Compound; Space group; Method; Result; experiment
HgMgSeTe; P-4m2; HSE06; calculated band gap 1.3 eV; -
scheelite-type NaO4I; -; LDA; volume 13 Å³/atom; volume = 14.18 Å³/atom (diffraction)
Ru2Mo2Si3Ge; P4mm; r2SCAN; formation energy -0.3 eV/atom; -
CaLaAuSSe2; Cmcm; M08-SO; calculated band gap 3.9 eV; -